Calculated properties

r2SCAN+rVV10 run on Ba2SbH (P4/nmm) finished: energy separation to the next conduction band at the CBM = 0.08 eV, minimum splitting between the top two valence bands near the VBM = 0.00 eV, mh* along the lightest direction = 0.31 m0, hole effective mass in the heaviest direction = 1.63 m0, energy separation between the VBM and the opposite-spin valence band edge = 0.00 eV, energy separation between the highest and second-highest valence bands at the VBM k-point = 0.00 eV
r2SCAN+rVV10 run on Ba2CdSb2 (Cmc21), neutral Cd vacancy finished: M_tot(with vacancy) − M_tot(pristine) = 0.00 μ_B
r²SCAN run on UZrC2 (R-3m, rhombohedral), oxygen in an interstitial position finished: lattice volume expansion due to a single oxygen interstitial = 7.7 Å^3, ΔM_tot of the cell on adding one O atom = 0.50 μ_B
r²SCAN run on Sr3MnTi2O9 (P-3m1, trigonal) finished: shear modulus = 124 GPa, E = 306 GPa
a hydrogen-like model (on r2SCAN's band mass) run on Cu2HgGeSeS3 (Cm, monoclinic), tungsten-on-copper substitution (remark: a hydrogen-like estimate) finished: donor depth below Ec = 0.01 eV
r²SCAN run on Y4Ga2O9 (P2_1/c, monoclinic), (20-1) surface finished: E_surf = 1.20 J/m^2
r2SCAN+rVV10 run on 3R-MoSe2 (R3m) finished: ΔEf = -0.75 eV/atom [lab value: MoSe2 (P63/mmc): formation enthalpy = -234.2 kJ/mol (powder, 298.15 K, fluorine-combustion calorimetry)]
HSE06 with spin-orbit coupling where it matters, at 300 K run on ordered ZnSn0.5Si0.5N2 (Pc, monoclinic), carriers: holes finished: density of states effective mass of holes calculated with the HSE06 hybrid functional = 1.02 m0
r²SCAN run on NbCoGe (Pnma), neutral Nb vacancy finished: M_tot(with vacancy) − M_tot(pristine) = 0.54 μ_B
r²SCAN run on WCo7 (P-6m2), interstitial Zn (remark: with one Co atom pushed out of its site, with the framework broken) finished: binding energy for single-Zn insertion = -2.94 eV
r2SCAN, harmonic run on PrPt4In (F-43m), element: In finished: min ω_opt(Γ) (r2SCAN, < 0 if imaginary) = 3 cm-1, highest Γ-point phonon frequency without LO-TO splitting (r2SCAN) = 222 cm-1, minimum r2SCAN phonon frequency at cell-doubling zone-boundary points (negative if imaginary) = -17 cm-1, r²SCAN minimum phonon frequency (negative if imaginary, otherwise set to 0) = -17 cm-1, highest r2SCAN phonon frequency = 222 cm-1
r²SCAN run on MnRu3 (P6_3/mmc, hexagonal) finished: largest atom-resolved magnetic moment = 3.27 μ_B, magnetization = 0.25 T, absolute spin polarisation at the Fermi level = 5 %, energy change from FM to the most stable non-FM ordering = 171 meV per magnetic atom
an optimally tuned hybrid with spin-orbit coupling run on Sr2PO3N (Pnma, orthorhombic) finished: computed band gap = 6.34 eV
r²SCAN run on Sc4Ir3Zn (I4/mmm, tetragonal), (103) surface finished: E_surf = 1.74 J/m^2
r²SCAN run on NdCuSb2 (P4/nmm) finished: shear modulus = 32 GPa, E = 84 GPa
r2SCAN+rVV10, against HSE06's band edges run on Cd3BeSe4 (P-43m, cubic), tin-on-selenium substitution finished: donor depth below Ec = 1.17 eV, acceptor CTL w.r.t. VBM = 1.76 eV, ionisation energy of the defect's deepest level with respect to the closer band edge = 0.96 eV
a search for surface states (r2SCAN+rVV10) run on ordered Mg0.5Hg0.5SnP2 (I-4, tetragonal) (remark: may differ on a face or cut of like energy) finished: computed extent of unoccupied surface states into the band gap = 0.00 eV, computed energy by which filled surface states extend into the bandgap = 0.34 eV, computed part of the energy gap Eg taken up by surface states = 0.34 eV
an optimally tuned hybrid (PBE-based) run on BaSiN2 (Cmce, orthorhombic) finished: tuned short-range exact-exchange mixing parameter = 22.5 %, second central moment of the Wannier function used in the tuning procedure = 2.40 Å²
revTPSS run on CrCu63 (Fm-3m, cubic) finished: V/N = 11.3 Å3/atom
DFT-LDA run on AlSbO3 (R3m, rhombohedral) finished: ΔEf = -2.41 eV/atom
the study of a defect (r2SCAN, against HSE06's band edges) run on ordered In1.5Al0.5O3 (R-3, rhombohedral), nickel in an interstitial position finished: E_form (mid-gap Fermi level, growth conditions favoring the defect) = 0.49 eV, interstitial formation energy at mid-gap (elemental reference) = 0.49 eV
r2SCAN+U run on pyrophanite (MnTiO3), (01-12) surface, on: cation finished: E_ads (CO, metal/metalloid ion site) = -0.42 eV, E_ads (H2O, metal/metalloid ion site) = -1.06 eV, adsorption energy difference (CO minus H2O) at a metal or metalloid cation site = 0.64 eV
HSE06, as a correction to r2SCAN+rVV10 run on stannite-type Cu2CdSiTe4, (001) surface finished: ionization energy (HSE06) = 4.94 eV, EA (HSE06) = 3.52 eV
r2SCAN+D4 run on GeS (Cmcm, orthorhombic) finished: shear modulus = 19 GPa, E = 46 GPa
HSE run on Zn2Sb2O7 (C2/c, monoclinic) finished: computed band gap = 3.40 eV
the study of adsorption in HSE06+D4 (starting from r2SCAN's structures) run on Ti3IrN (Cmcm), (130) surface finished: H* adsorption energy ΔE_ads (hybrid DFT, HSE06+D4) = -1.245 eV
r²SCAN run on AgNiF3 (Cmcm, orthorhombic) finished: Wulff shape elongation = 1.12, particle flatness (Wulff model) = 1.08, Wulff area ratio A_{hkl}/A_total for the dominant form = 44 %, mean surface energy of the equilibrium morphology = 0.63 J/m^2, E_f of a 5 nm nanoparticle = -1.763 eV/atom, equilibrium crystal shape (ECS) sphericity Ψ = 0.896
r²SCAN run on Ta2CrRe (Fm-3m), (111) surface finished: workfunction = 3.81 eV
a learned potential, on slabs that it relaxed and DFT didn't run on AgAl3As2Te2 (P-4m2, tetragonal) finished: mean surface energy γ of the equilibrium morphology (slabs relaxed by ML force field, not by DFT) = 0.66 J/m^2, fractional contribution of the dominant facet family to the Wulff surface area, using MLFF-relaxed rather than DFT-relaxed slabs = 38 %, Wulff shape flatness (MLIP-relaxed slabs, no DFT relaxation) = 1.57, elongation of the Wulff construction from slabs optimized with a machine learning interatomic potential but not with DFT = 1, Wulff shape sphericity (MLIP-relaxed slabs, no DFT relaxation) = 0.89
r²SCAN run on Os5Pt (Cmmm, orthorhombic) finished: V/N = 14.2 Å3/atom
r²SCAN run on pyrochlore Cd2Sb2O7, (110) surface finished: IP = 6.15 eV
r²SCAN run on Zr6O2N (P-31m, trigonal) finished: net magnetization = 0.00 μ_B/atom